Calculated properties

CsCdHSe₂ (Cmme) by r2SCAN+rVV10 -> Cs 5p orbital occupancy per atom 6.0, band center ε_5p − E_VBM of occupied Cs states -8.24 eV, Cd 4d orbital occupancy per atom 10, band center ε_4d − E_VBM of occupied Cd states -7.79 eV, H 1s orbital occupancy per atom 0.7, band center ε_1s − E_VBM of occupied H states -4.44 eV
La₆AuSn₂ (P6̄2m) by r2SCAN -> NN La–Au separation 3.13 Å, NN La–Sn separation 3.34 Å
Pd₃PtB (Imma) by r2SCAN -> Pd 4d partial density of states at the Fermi level per eV per Pd atom 0.28, Pt 5d partial density of states at the Fermi level per eV per Pt atom 0.23, B 2p partial density of states at the Fermi level per eV per B atom 0.16
ordered Ba₀.₅Sr₀.₅Ni₂Ge (P6̄m2) by r2SCAN -> Sr NQCC (absolute value) 66.4 MHz, highest-frequency Sr NQR line 11.1 MHz, electric field gradient V_zz at Ge 12.5 ×10²¹ V/m², Ge quadrupolar asymmetry parameter η_Q 0.00, Ge NQCC (absolute value) 59.2 MHz, highest-frequency Ge NQR line 9.87 MHz
K₄ZnPu₃O₁₂ (Im3̄m) by r2SCAN+U -> Pu 5f orbital occupancy per atom 4.7, band center ε_5f − E_VBM of occupied Pu states -2.03 eV, O 2p orbital occupancy per atom 4.6, band center ε_2p − E_VBM of occupied O states -2.55 eV
Ni₂PdCu₅ (C2/m) by r2SCAN -> NN Ni–Cu separation 2.47 Å, Cu–Cu nearest-neighbor distance 2.50 Å, NN Pd–Cu separation 2.55 Å
Ca3Ni7In2 (R-3m) by r2SCAN -> electric field gradient V_zz at In -13.0 ×10²¹ V/m², In quadrupolar asymmetry parameter η_Q 0.00, In NQCC (absolute value) 242 MHz, highest-frequency In NQR line 40.3 MHz
MgZr₂ (Cmcm) by r2SCAN -> absorption cross section per unit volume of a small sphere in water from 400 to 700 nm 14 μm²/μm³, absorption cross section per unit volume of a small sphere in water from 700 to 1350 nm 4.1 μm²/μm³
LiSr2NTe (P4/mmm) by r2SCAN shifted to the HSE06 gap -> RI at 589 nm (polarization ⊥ c) 2.65, n (E ∥ c, λ = 589 nm) 2.58
CsKSn2O3 (R-3m) by r2SCAN+rVV10 -> valence-band separation E_v1 − E_v2 2.10 eV
NaInZrBr6 (P-31c) by r2SCAN+rVV10 shifted to the HSE06 gap -> RI at 589 nm (polarization ⊥ c) 2.29, n (E ∥ c, λ = 589 nm) 2.34
SrLaSn₂ (Pmc2₁) by r2SCAN -> V/N 33.2 Å³/atom
SrMgPt₂Zn₂ (P3̄m1) by r2SCAN -> spectral width of the hyperbolic regime 0.00 eV, mean ε2 over 800–2500 nm (interband only, no Drude term) 36
ScAl3 (I4/mmm) by r2SCAN -> average Bader volume of Sc 11.6 Å^3, average Bader volume of Al 19.2 Å^3
C9H7CrO3 (P-1) by r2SCAN+rVV10 -> V/N 10.3 Å³/atom; vs expt.: volume = 11.06 Å³/atom (300 K, diffraction)
Nb2Rh4Zn3 (C2/m) by r2SCAN -> absorption cross section per unit volume of a small sphere in water from 400 to 700 nm 9.7 μm²/μm³, absorption cross section per unit volume of a small sphere in water from 700 to 1350 nm 3.5 μm²/μm³
Y₂Cu₃Au (Fmmm) by r2SCAN -> Cu–Cu nearest-neighbor distance 2.41 Å, NN Cu–Au separation 2.57 Å, NN Y–Cu separation 2.98 Å, NN Y–Au separation 3.06 Å
Pm₆ReO₁₂ (R3̄) by HSE06 (remark: 4f moments left out) -> max. abs. magnetic moment per Re atom (within atomic spheres) 0.47 μB
ordered PdIn₀.₅Ga₀.₅ (P4/mmm) by r2SCAN -> avg. Bader charge (Pd) -0.58 e, avg. Bader charge (In) 0.54 e, avg. Bader charge (Ga) 0.61 e
HfPdAl₂ (P4/mmm) by r2SCAN -> density of states at the Fermi energy 0.27 per eV per atom
Mn8Ga4CN3 (P-3m1) by r2SCAN -> average Bader volume of Mn 10.2 Å^3, average Bader volume of Ga 16.8 Å^3, average Bader volume of C 9.8 Å^3, average Bader volume of N 10.0 Å^3
ordered BaZn₂In₁.₅Ga₀.₅ (P4̄m2) by r2SCAN -> spectral width of the hyperbolic regime 0.00 eV, mean ε2 over 800–2500 nm (interband only, no Drude term) 24
Pt₂Te₂Se (R3̄m) by r2SCAN+rVV10 -> avg. Bader charge (Pt) -0.28 e, avg. Bader charge (Te) 0.38 e, avg. Bader charge (Se) -0.19 e
PtInTe₄ (C2/m) by r2SCAN+rVV10 -> B_0 51 GPa